Computed values

Within r2SCAN, Cd2Nb2O7 [Fd-3m] is found to have an atomic volume of 12.8 A^3/atom. Experimentally, Cd2Nb2O7 (Fd-3m) has a volume of 12.67 Å³/atom (diffraction). MnGa15As15Se [R3m] was studied in r2SCAN, where its atomic volume equals 22.9 A^3/atom. Ba7Nb2O12 [R32] was studied in r2SCAN, where its atomic volume equals 18.1 A^3/atom. Sc4In2N3 [R-3m] was studied in r2SCAN, where its atomic volume equals 15.4 A^3/atom. Within r2SCAN+U, Zn15Ni13Co2O30(OH)2 [Cm, #8] is found to have an atomic volume of 9.4 A^3/atom. Within r2SCAN, CaRu2O6 [P-31m] is found to have an atomic volume of 12.7 A^3/atom. Within r2SCAN, In3O4 [Fd-3m, #227] is found to have an atomic volume of 14.2 A^3/atom. Within r2SCAN, TaCu3Po3Se [R3m, #160] is found to have an atomic volume of 26.9 A^3/atom. Within r2SCAN+rVV10, RbY7Te20 [Cmcm, #63] is found to have an atomic volume of 32.0 A^3/atom. Within r2SCAN, CsLuSc4Zr2N8 [R-3m, #166] is found to have an atomic volume of 13.2 A^3/atom. CrMoO6 [P2_1/c, #14] was studied in r2SCAN+rVV10, where its atomic volume equals 13.2 A^3/atom. NiV2O6 [C2/m, #12] was studied in r2SCAN+U, where its atomic volume equals 12.5 A^3/atom. In the lab, NiV2O6 (P-1) shows a volume of 10.88 Å³/atom (diffraction). Mg4TeSe3 [R3m] was studied in r2SCAN+rVV10, where its atomic volume equals 27.8 A^3/atom. SrAl2Si2C4 [P4/m, #83] was studied in r2SCANh, where its atomic volume equals 12.0 A^3/atom. Ag2GeS3 [P2_1/c, #14] was studied in r2SCAN+rVV10, where its atomic volume equals 22.4 A^3/atom. In the lab, Ag2GeS3 (Cmc21) shows a volume of 22.06 Å³/atom (diffraction). CsScTeSe [P6_3mc, #186] was studied in r2SCAN+rVV10, where its atomic volume equals 32.0 A^3/atom. Within r2SCAN, Ti3Mo2Si3C [P6_3/mcm, #193] is found to have an atomic volume of 13.5 A^3/atom. Within r2SCAN, Ba4PdPt3Si4 [R3, #146] is found to have an atomic volume of 24.9 A^3/atom. Within r2SCAN, fluorite-type CoSi2 [Fm-3m, #225] is found to have an atomic volume of 12.5 A^3/atom. In experiments on it, the volume is 12.87 Å³/atom (diffraction). Na9CaZr24N36 [P-1, #2] was studied in r2SCAN, where its atomic volume equals 13.3 A^3/atom. Within r2SCAN+rVV10, CrB6O12 [R-3, #148] is found to have an atomic volume of 9.5 A^3/atom. Within r2SCAN, RuBe2H6 [C2/m, #12] is found to have an atomic volume of 9.2 A^3/atom. Within r2SCAN, Cs7LiGe8 [Pa-3, #205] is found to have an atomic volume of 39.1 A^3/atom. Re12B18H [P31m, #157] (non-spin-polarized) was studied in r2SCAN, where its atomic volume equals 9.4 A^3/atom. TiTa6V12WS38 [P1] was studied in r2SCAN, where its atomic volume equals 19.4 A^3/atom. Within r2SCAN, beta-AgGaO2 is found to have an atomic volume of 13.6 A^3/atom. When it is measured, the volume is 13.59 Å³/atom (293 K, diffraction). Within r2SCAN+rVV10, ZnO is found to have an atomic volume of 11.7 A^3/atom. In the lab, ZnO (P63mc) shows a volume of 11.90 Å³/atom (298 K, diffraction). Within r2SCAN, MgTi3O6 [R3, #146] is found to have an atomic volume of 10.3 A^3/atom. berlinite (AlPO4) [P3121] was studied in r2SCAN+rVV10, where its atomic volume equals 12.5 A^3/atom. Measurements on it find a volume of 12.89 Å³/atom (diffraction). Within B3LYP, Rh16(BO3)15(NO3) [R3, #146] is found to have an atomic volume of 9.2 A^3/atom. Within r2SCAN, Zr10Al29 [C2/m, #12] (non-spin-polarized) is found to have an atomic volume of 17.6 A^3/atom. Within r2SCAN, BaGd3YSi3O13 [P63] is found to have an atomic volume of 13.1 A^3/atom.